formula; space group; case; functional; theoretical E_gap [eV]; experiment
Mg4SSeTe2; Pm; pressurized to 1.5 GPa; HSE06@PBE; 2.69; -
ordered Hg0.2Cd0.8S; R3m; -; r²SCAN+rVV10; 0.96; -
wurtzite AlP; P6_3mc; pressurized to 2 GPa; B3PW91; 3.28; AlP (F-43m) at ambient pressure: band gap 2.45 eV (300 K, indirect absorption edge)
Br2CuLi; P-4m2; (001) plane strained biaxially by +1.5%, remaining dimensions unchanged; GW (G₀W₀@PBE); 3.09; -
ordered Ge0.5Si0.5C; P-4m2; (001) plane strained biaxially by -2.25%; HSE06@PBE; 2.15; -
AsCs3; Fm-3m; pressurized to 2 GPa; PBE+D3(BJ); 0.81; -
MoSSe; -; ultrathin sheet, keeping the ZrSSe lattice; DFT-HSE06; 0.00; -
MgPb2S2Se; P-3m1; (0001) plane strained biaxially by +3%; GW (G₀W₀@LDA); 1.18; -